- ZrHfO4 [P21]: DFT-HSE06 magnetic moment 0.00 μB per atom
- CrBa3O6 [Cmc21]: DFT-HSE06 calculated band gap 2.24 eV
- Ca3AsN [Pnma]: r2SCAN+rVV10 magnetic moment 0.00 μB per atom
- Ca2ZrSi4O12 [P21/m]: DFT-r2SCAN average volume per atom 13.5 Å3/atom
- ScSrSi4N7 [P63mc]: DFT-HSE06 calculated smallest direct band-gap energy Eg,dir 4.47 eV, calculated band gap with SOC 4.34 eV
- Al2MgGeN4 [I-42m]: DD-r2SCANH with spin-orbit coupling DD-r²SCANH direct–fundamental gap difference Eg,dir − Eg 0.00 eV
- Zr2Al3 [Fdd2]: DFT-r2SCAN theoretical density 4.70 g/cm^3, decomposition energy (negative if stable) 8 meV/atom, cohesive energy Ec 5.00 eV per atom, N(EF) 0.49 per eV per atom [experiment: density = 4.7 g/cm³ (X-ray density)]
- A15 V3Ge [Pm-3n], (100) surface: DFT-r2SCAN γ_surf 2.28 J/m²
- CaSc2O [R-3m], no spin: DFT-r2SCAN rigidity modulus 20.8 GPa, E 56 GPa
- ZnTi3C2 [P63/mmc]: DFT-r2SCAN theoretical density 5.14 g/cm^3, decomposition energy (negative if stable) 30 meV/atom, cohesive energy Ec 5.89 eV per atom, N(EF) 0.33 per eV per atom
- Ga2CoHf6 [P-62m]: DFT-r2SCAN compression modulus 127 GPa
- Zr2YN3 [I4/mmm], (110) face: DFT-r2SCAN work function φ 1.80 eV
- CdBa2Te3 [Pnma]: AMSET (on r2SCAN's bands) electron drift mobility in the PV cell 23.9 cm2/V·s, μh in the photovoltaic cell 12.4 cm2/V·s
- Rh2NaO4 [Fd-3m]: DFT-r2SCAN theoretical density 5.75 g/cm^3, decomposition energy (negative if stable) 57 meV/atom, cohesive energy Ec 4.47 eV per atom, N(EF) 0.76 per eV per atom
- Zr3As2 [Pnma]: DFT-r2SCAN compression modulus 133 GPa
- Nb4Ra4O11 [P4/mmm]: DFT-r2SCAN average volume per atom 15.1 Å3/atom
- Cu2CeSi2 [I4/mmm]: DFT-r2SCAN compression modulus 113 GPa [experiment: bulk modulus = 125 GPa]
- Al2CaGe2O8 [P-3], (0001) face: DFT-r2SCAN γ_surf 0.86 J/m²
- Sc4CoNi2 [R-3m]: DFT-r2SCAN theoretical density 4.86 g/cm^3, decomposition energy (negative if stable) 55 meV/atom, cohesive energy Ec 4.62 eV per atom, N(EF) 0.50 per eV per atom
- GaNi4Ce [Cmmm]: DFT-r2SCAN rigidity modulus 61 GPa, E 163 GPa
- ScSbTe3 [Pnma]: DFT-r2SCAN compression modulus 20 GPa
- Na6MgCl8 [Fm-3m]: DFT-r2SCAN average volume per atom 23.1 Å3/atom
- Sc2Ti3Si4 [Pnma], (010) surface: DFT-r2SCAN work function φ 4.86 eV
- Cu5Ba10O17 [Immm]: DFT-r2SCAN (remark: the magnetic order is undecided) maximum atomic magnetic moment μ_max 0.08 μ_B, saturation magnetic polarisation Js 0.01 T, absolute value of the spin polarization at EF 10 %, energetic preference for ferromagnetism over the lowest-lying alternative ordering 4 meV per magnetic atom
- PtBaGe [P213], (110) face: DFT-r2SCAN γ_surf 0.84 J/m²
- Sc3AuO6 [P-1]: DFT-r2SCAN compression modulus 181 GPa
- Cu9Mn3La2As7 [P-6]: DFT-r2SCAN (remark: the magnetic order is undecided) magnetic moment 0.23 μB per atom
- TiAl3-type Ga3Hf: DFT-r2SCAN average volume per atom 16.8 Å3/atom [experiment: volume = 17.01 Å³/atom (diffraction)]
- ZnBa4Si3 [Amm2]: DFT-r2SCAN formation energy -0.42 eV per atom
- MgMo2O5 [Cmcm]: DFT-r2SCAN average volume per atom 12.4 Å3/atom
- CrCoRbF6 [C2/m]: r2SCAN+U theoretical density 3.78 g/cm^3, decomposition energy (negative if stable) -2 meV/atom
- SrRhZn3 [P4/nmm]: DFT-r2SCAN formation energy -0.38 eV per atom